{"compound": "AlInGa6Sb8", "space_group": "F-43m", "system": "+2% biaxial strain in the (110) plane", "method": "r2SCAN", "strain energy Es [meV atom⁻¹]": 7.966, "average of the two in-plane principal stresses (tension taken as positive) [GPa]": 2.133}
{"compound": "hexagonal MoSiC2", "space_group": "P6_3mc, #186", "method": "SevenNet-l3i5 (machine-learned potential)", "compression modulus [GPa]": 272}
{"compound": "RuCu9Al2", "space_group": "P-3m1", "system": "at 2.5 GPa", "method": "PBEsol", "calculated energy gap [eV]": 0.0}
{"compound": "KLiTa2O6", "space_group": "Amm2", "method": "HSE06@PBE", "calculated energy gap [eV]": 4.2}
{"compound": "rhombohedral Ti4VC2N3", "space_group": "R3m, #160", "method": "LDA", "V/N [A^3/atom]": 9}
{"compound": "B1 YBi", "method": "RPBE", "Hill-averaged Poisson ratio": 0.262, "longitudinal sound velocity vl (polycrystalline) [km s⁻¹]": 3.424, "shear sound speed (polycrystalline) [km s⁻¹]": 1.944, "Debye temperature ΘD from the average sound velocity [K]": 201.6}
{"compound": "delafossite AuAlO2", "space_group": "R-3m, #166", "system": "started as C2/m", "method": "r2SCAN", "remark": "doubtful: it includes the strain energy of another functional's geometry", "E − E(R-3m) [meV atom⁻¹]": -0.02}
{"compound": "tetragonal NbP", "space_group": "I4_1md, #109", "system": "at 2.5 GPa", "method": "optB88-vdW", "remark": "without LO-TO splitting", "maximum zone-center phonon frequency (no LO-TO splitting) [cm-1]": 390, "experiment": "NbP (non-centrosymmetric body-centred tetragonal (NbAs type), I41md) at ambient pressure: highest zone-centre phonon = 389.2 cm⁻¹ (single crystal, 300 K, polarized micro-Raman)"}
{"compound": "monoclinic TaWMoSi6", "space_group": "Cm, #8", "system": "+3% shear strain between [100] and [010]", "method": "SevenNet-0 (machine-learned potential)", "strain energy Es [meV atom⁻¹]": 2.136, "shear stress [GPa]": 1.667}
{"compound": "trigonal SnSi2", "space_group": "P-3m1, #164", "method": "GFN1-xTB (tight binding)", "compression modulus [GPa]": 67}
{"compound": "SiGe9", "space_group": "Cm", "method": "PET-OMAD-S (machine-learned potential)", "Hill shear modulus [GPa]": 40.83, "isotropic Young's modulus in the Voigt–Reuss–Hill (VRH) scheme [GPa]": 101.7, "Hill-averaged Poisson ratio": 0.246, "Vickers hardness (empirical model) [GPa]": 6.166, "longitudinal sound velocity vl (polycrystalline) [km s⁻¹]": 4.902, "shear sound speed (polycrystalline) [km s⁻¹]": 2.846}
{"compound": "Re2S2SeTe", "system": "freestanding sheet", "method": "LDA", "formation enthalpy [eV atom⁻¹]": -0.2}
{"compound": "tetragonal LiScCoH5", "space_group": "P4/nmm, #129", "system": "-1.5% biaxial strain in the (001) plane", "method": "PET-OMat-S (machine-learned potential)", "remark": "without LO-TO splitting", "maximum zone-center phonon frequency (no LO-TO splitting) [cm-1]": 1806}
{"compound": "LiTiO2", "space_group": "P4/mmm", "method": "PBEsol", "calculated energy gap [eV]": 0.0}
{"compound": "monoclinic ScTaO4", "space_group": "P2_1, #4", "system": "+4.5% biaxial strain in the (100) plane", "method": "PBEsol", "a [Å]": 4.850, "unit-cell edge length b [Å]": 5.287, "unit-cell edge length c [Å]": 5.436, "D_calc [g/cm³]": 7.011, "nearest-neighbor distance averaged over all atoms [Å]": 2.025, "minimum first-shell distance around Ta [Å]": 1.957}
{"compound": "rhombohedral ScLuBiAlO6", "space_group": "R3, #146", "system": "on the lattice of ScGaBiAlO6", "method": "SevenNet-l3i5 (machine-learned potential)", "lowest zone-center optical phonon frequency (negative if imaginary) [cm-1]": 102.4}